formula; symmetry; case; functional; calculated minimum vertical band gap [eV]; experiment
hexagonal AgCl; P6_3mc; -; M08-HX; 5.108; AgCl (Fm-3m): smallest direct gap = 5.1 eV (roughly, at an unstated temperature, from the absorption edge)
rhombohedral LaAlO3; R-3c; -; DFT-HSE06; 5.400; band gap = 5.6 eV (single crystal, optical measurement)
CdZn3S2Te2; R3m; -; DFT-r2SCAN; 0.275; -
orthorhombic F7LuRbY; Amm2; fixed CsYLuF7 cell; HSE12; 9.258; -
CuPt-ordered AlAs2Ga; R3m; -; M05; 2.454; -
tetragonal AlP; P4_2/mnm; fixed AlAs cell; evGW@r2SCAN; 3.043; unstrained AlP (zincblende, F-43m): smallest direct gap = 3.62 eV (300 K, excitonic gap, photoluminescence)
orthorhombic LaMoN3; Pmc2_1; uniaxial strain ε = -1.6% along [010]; DFT-HSE06; 2.201; -
CsGaSbH; P3m1; -; M06; 1.775; -
orthorhombic HfO8SiTi2; Cmm2; under 3 GPa; DFT-HSE06; 3.423; -
monoclinic HKO2Se; P2_1/m; fixed KSeO2F cell; RS-DDH; 5.623; -
rhombohedral S2SeTe2Zn5; R3m; -; PBE0; 1.989; -
GaBAs2; P3m1; -; HSE03; 0.734; -